{"compound": "Ni2ZnSn", "space_group": "Fm-3m", "method": "r2SCAN meta-GGA", "magnetic moment per atom [Bohr magnetons per atom]": 0.00}
{"compound": "HgCo3O6", "space_group": "C2/m", "method": "r2SCAN+U", "cell volume per atom [Å³ per atom]": 11.4}
{"compound": "CsUTiTe5", "space_group": "Pmma", "method": "r2SCAN+rVV10", "cell volume per atom [Å³ per atom]": 33.6}
{"compound": "CrV5O6", "space_group": "R-3m", "method": "r2SCAN+U", "formation energy from the elements [eV atom⁻¹]": -2.04}
{"compound": "CsPb2ScO6", "space_group": "P-31m", "method": "r2SCAN+rVV10", "bulk modulus B0 [GPa]": 47}
{"compound": "InAl2P3", "space_group": "P3m1", "method": "r2SCANh", "calculated VBM–CBM gap [eV]": 2.06}
{"compound": "YbOCl", "space_group": "P213", "method": "r2SCAN+rVV10", "magnetic moment per atom [Bohr magnetons per atom]": 0.33, "experimental value": "YbOCl (layered trigonal R-3m): saturation moment per atom = 0.5333 μB (single crystal, in a saturating field, along c, 1.8 K, vibrating sample magnetometry)"}
{"compound": "Cs2In2ClF5", "space_group": "I4mm", "method": "r2SCAN+rVV10", "ρ [g/cm^3]": 4.63, "ΔE vs. competing phases [meV atom⁻¹]": 76, "cohesive energy of the solid [eV atom⁻¹]": 3.84}
{"compound": "Na2AgF6", "space_group": "P21/c", "method": "r2SCAN+rVV10", "calculated VBM–CBM gap [eV]": 0.62}
{"compound": "MgMn4Te5", "space_group": "I-4", "method": "a study of an altermagnet's splitting in HSE06 (with r2SCAN+rVV10's k-mesh correction)", "average altermagnetic splitting ⟨ΔE⟩ from HSE06 [eV]": 0.039}
{"compound": "lead(II) oxide (PbO)", "space_group": "Pmn21", "method": "HSE06 hybrid DFT", "calculated VBM–CBM gap [eV]": 2.58, "experimental value": "PbO (phase not stated): band gap = 2.76 eV"}
{"compound": "LiCuMnSe2", "space_group": "I-4", "method": "HSE06 hybrid DFT", "cell volume per atom [Å³ per atom]": 20.8}
{"compound": "FeTa2VO8", "space_group": "Imm2", "method": "r2SCAN+U", "cell volume per atom [Å³ per atom]": 11.1}
{"compound": "CuFeBr4", "space_group": "P-42c", "system": "transition: Néel", "method": "r2SCAN+rVV10 fit to orders", "Weiss temperature θ from a fit to spin-configuration energies [K]": 47}
{"compound": "LiTiCl3", "space_group": "R3c", "method": "r2SCAN+U+rVV10", "magnetic moment per atom [Bohr magnetons per atom]": 0.40}
{"compound": "LiBaAs", "space_group": "P-6m2", "method": "HSEsol", "magnetic moment per atom [Bohr magnetons per atom]": 0.00}
{"compound": "Mn2Co2RhSb", "space_group": "P4/nmm", "method": "r2SCAN meta-GGA", "magnetic moment per atom [Bohr magnetons per atom]": 1.67}
{"compound": "Zn3SiSb2Te2", "space_group": "P-4m2", "method": "r2SCAN+rVV10", "formation energy from the elements [eV atom⁻¹]": -0.24}
{"compound": "Ti3Ni3Si2B", "space_group": "P-62m", "method": "r2SCAN meta-GGA", "cell volume per atom [Å³ per atom]": 12.1}
{"compound": "Sc5B4N3", "space_group": "P-3m1", "method": "DFT (PBE)", "shear modulus G [GPa]": 170, "Young's modulus (Y) [GPa]": 394}
{"compound": "LiPd2Cu", "space_group": "Fm-3m", "method": "DFT (PBE)", "formation energy from the elements [eV atom⁻¹]": -0.29}
{"compound": "RbIF8", "space_group": "Amm2", "method": "r2SCAN meta-GGA", "magnetic moment per atom [Bohr magnetons per atom]": 0.00}
{"compound": "Na5VO4F2", "space_group": "P21", "method": "r2SCAN meta-GGA", "ρ [g/cm^3]": 2.83, "ΔE vs. competing phases [meV atom⁻¹]": 36, "cohesive energy of the solid [eV atom⁻¹]": 4.44}
{"compound": "Bi4B4O3F6", "space_group": "R32", "system": "treated as non-magnetic", "method": "r2SCAN+rVV10", "cell volume per atom [Å³ per atom]": 18.3}
{"compound": "TaOs", "space_group": "P4/mmm", "method": "r2SCAN meta-GGA", "ρ [g/cm^3]": 19.30, "cohesive energy of the solid [eV atom⁻¹]": 8.30, "density of states at the Fermi energy [per eV per atom]": 1.021}
{"compound": "RbVMoF6", "space_group": "Pmmm", "method": "r2SCAN+U+rVV10 fit to orders, Monte Carlo", "Néel temperature from energy mapping [K]": 177}
{"compound": "SrF4", "space_group": "P4/nmm", "method": "HSE06 hybrid DFT", "magnetic moment per atom [Bohr magnetons per atom]": 0.00}
{"compound": "K2MoCl4", "space_group": "P4/mmm", "method": "HSEsol", "largest atom-resolved magnetic moment [Bohr magnetons]": 0.74, "μ_0M_s [T]": 0.00}
{"compound": "Se2Br2·H2O", "space_group": "P-1", "method": "r2SCAN+D4", "magnetic moment per atom [Bohr magnetons per atom]": 0.00}
{"compound": "EuSb2TeO8", "space_group": "C2", "method": "r2SCAN meta-GGA", "shear modulus G [GPa]": 70, "Young's modulus (Y) [GPa]": 171}
{"compound": "BaSc2O4", "space_group": "Cmcm", "method": "r2SCAN meta-GGA", "ρ [g/cm^3]": 5.12, "ΔE vs. competing phases [meV atom⁻¹]": 88, "cohesive energy of the solid [eV atom⁻¹]": 6.58}
{"compound": "LuHBr2", "space_group": "P63/mmc", "method": "r2SCAN+rVV10", "cell volume per atom [Å³ per atom]": 20.9}